## NiPtZn6 in Fmmm
r2SCAN meta-GGA results
permittivity at 633 nm (ε1): -12
permittivity at 633 nm (ε2): 18

## Na₃AsS₃ in P2₁3
r²SCAN with spin–orbit coupling results
valence spin splitting: 16 meV
conduction spin splitting: 7 meV

## BaPdCuIn in R3m
r2SCAN meta-GGA results
states at the Fermi level: 0.57 per eV per atom

## Pt₂Sb in Cmc2₁
r2SCAN meta-GGA results
field gradient Vzz (Sb): 2.44 ×10²¹ V/m²
field gradient's asymmetry (Sb): 0.93
quadrupole coupling size (Sb): 32.1 MHz
highest NQR line (Sb): 8.57 MHz

## Li₁₆Ta₂ON₈ in R3̄
r²SCAN shifted to the HSE06 gap results
refractive index at 589 nm (across c): 2.17
refractive index at 589 nm (along c): 2.15

## Sr₂Pd₄CuAs₃ in P4̄m2
r2SCAN meta-GGA results
mean Bader basin volume (Sr): 18.0 Å³
mean Bader basin volume (Pd): 20.1 Å³
mean Bader basin volume (Cu): 14.9 Å³
mean Bader basin volume (As): 20.9 Å³

## CsYGeS3 in P21/m
r²SCAN+rVV10 results
volume: 29.2 Å³/atom

## Ca₅ScZn₆ in Cmmm
r2SCAN meta-GGA results
states at the Fermi level: 0.59 per eV per atom

## La₂Ga₆Sn in P3̄m1
r2SCAN meta-GGA results
plasma frequency: 4.62 eV
rms Fermi velocity: 7.08 ×10⁵ m/s
resistivity times mean free path: 17.6 ×10⁻¹⁶ Ω m²
lowest plasma frequency: 4.26 eV
highest plasma frequency: 4.78 eV
resistivity times mean free path along best axis: 16.8 ×10⁻¹⁶ Ω m²

## Tl₄VF₇ in C2/m
r²SCAN+U results
gap slope with pressure: 6.3 meV/GPa
calculated gap slope with log volume: -0.16 eV
calculated least direct gap slope with log volume: -0.16 eV
log moment slope with log volume: 0.02
hydrostatic bulk modulus: 25.8 GPa

## Cs₂H₂SiP₄O₁₄ in P1̄
r²SCAN with spin–orbit coupling results
r2SCAN gap with the coupling: 6.04 eV

## RaAl₂(CO₃)₂(OH)₄·3H₂O in P1̄
r²SCAN+rVV10 results
field gradient Vzz (Ra): 9.70 ×10²¹ V/m²
field gradient's asymmetry (Ra): 0.97

## Ca₃GaAs₃ in Cmce
r²SCAN+rVV10 results
hole mass (along c): 0.41 m_e
hole mass (along b): 0.82 m_e
hole mass (along a): 0.93 m_e

## CaPdSn₂ in P2₁/m
r2SCAN meta-GGA results
interband ε2 (0.5 eV): 32
interband ε2 (0.75 eV): 28
interband ε2 (1 eV): 19
interband ε2 (1.25 eV): 15
interband ε2 (1.5 eV): 14
interband ε2 (2 eV): 13

## TiIrSi in Pnma
r2SCAN meta-GGA results
bulk modulus: 226 GPa

## Rb₃TlNp₃S₈ in R3̄m
r²SCAN+rVV10 results
electron density of states mass: 16 m_e
effective density of conduction states at 300 K: 1.6e+21 per cm³
distance to the next conduction band of its spin: 0.00 eV
distance to the conduction bottom of the other spin: 0.98 eV
hole mass: 1.5 m_e
hole density of states mass: 3.9 m_e

## K₄P₂Se₆·4H₂O in Cmce
r2SCAN meta-GGA results
energy above hull: 0.0 meV/atom
cohesive energy: 3.33 eV/atom
density: 2.85 g/cm³

## C₁₂H₂₀Cl₂PdS₂ in P1̄
r²SCAN+rVV10 results
distance to the next valence band: 0.14 eV

## K₃MnSc₃Se₈ in R3̄m
HSE06 hybrid DFT results
calculated band gap: 0.48 eV

## VW₃B₄ in Pmm2
r2SCAN meta-GGA results
interband ε2 (0.5 eV): 55
interband ε2 (0.75 eV): 44
interband ε2 (1 eV): 36
interband ε2 (1.25 eV): 27
interband ε2 (1.5 eV): 28
interband ε2 (2 eV): 19

## La₆YAl₂ in C2/m
r2SCAN meta-GGA results
formation energy: -0.18 eV/atom

## KNaCmF₆ in P3̄
r2SCAN meta-GGA results
nearest neighbours (Cm–F): 2.20 Å
nearest neighbours (Na–F): 2.25 Å
nearest neighbours (K–F): 2.61 Å

## Rb₂Pu₃AsO₁₂ in P1̄
r²SCAN+U results
net spin moment (with spin-orbit coupling): 6.62 μB per formula unit

## Ag₂Se in Pnma
HSE06 hybrid DFT results
calculated band gap: 0.29 eV
measured: Ag2Se (P212121): band gap = 0.15 eV